Experiment gives SrSnO3 (Pnma) an ionisation energy of 7.923 eV (film, 11 nm, in situ UPS). Within rSCAN, the orthorhombic strontium tin oxide(001) surface (Pnma, #62) (11.6 Å film) is found to have an ionization potential of 6.25 eV.
hexagonal Bi2ZnAlCu12 (P-6m2, #187) was studied in AM05, where its computed band gap equals 0.00 eV.
Within LDA, a sheet of ZrHf2Se5Te is found to have an ionization potential of 5.34 eV.
Within PBE, Cu substituting for Sr in Sr2NCl (R-3m) (1 in 14) is found to have a lattice constant a of 3.850 Å, a lattice constant c of 21.53 Å, a mean distance from the doped site to its 3 nearest neighbours of 2.110 Å and a change in volume per atom of -2.259 %.
Within MACE-MPA-0 (machine-learned potential), the point defect O_N (site 3 of 6) in trigonal AlGa3In2N6 (P3m1, #156) (1 in 24) is found to have a substitution energy of -2.06 eV.
Within PBE+D3(BJ), a neutral Se vacancy (site 3 of 3) in Mo2Se3Te (P3m1) (24-atom cell, from the pure elements) is found to have a formation energy of 3.37 eV.
Experimentally, bulk MgTi2O5 (Cmcm) has a band gap of 3.6 eV (298 K). The (001) surface plane of karrooite (magnesium dititanate) (Cmcm, #63) (10.1 Å film) was studied in HSE06, where its computed band gap equals 3.87 eV.
the orthorhombic CsCNS(100) surface (Pnma, #62) (7.9 Å film) was studied in r2SCAN, where its ionization potential equals 5.68 eV.
Within PET-OMAD-S (machine-learned potential), rhombohedral Cd3MgS2Te2 (R3m, #160) is found to have a formation energy of -0.60 eV/atom.
WMoSSe3 (Pmn21) was studied in PBE+D3(BJ), where its lattice constant a equals 3.247 Å, its lattice constant b equals 12.64 Å and its lattice constant c equals 5.618 Å.
The point defect V_O^0 (site 1 of 4) in trigonal ordered Mg0.25Zn0.75O (P3m1, #156) (32-atom cell, from the pure elements) was studied in MACE-MPA-0+D3(BJ) (machine-learned potential), where its formation energy equals 5.01 eV.
The point defect Te_I (next to 2 Cd) in tetragonal ordered Cd0.5Hg0.5I2 (P-4m2, #115) (1 in 16) was studied in PBE+D3(BJ), where its net spin moment of the cell equals 1 μB and its largest spin moment on one atom equals 0.324 μB.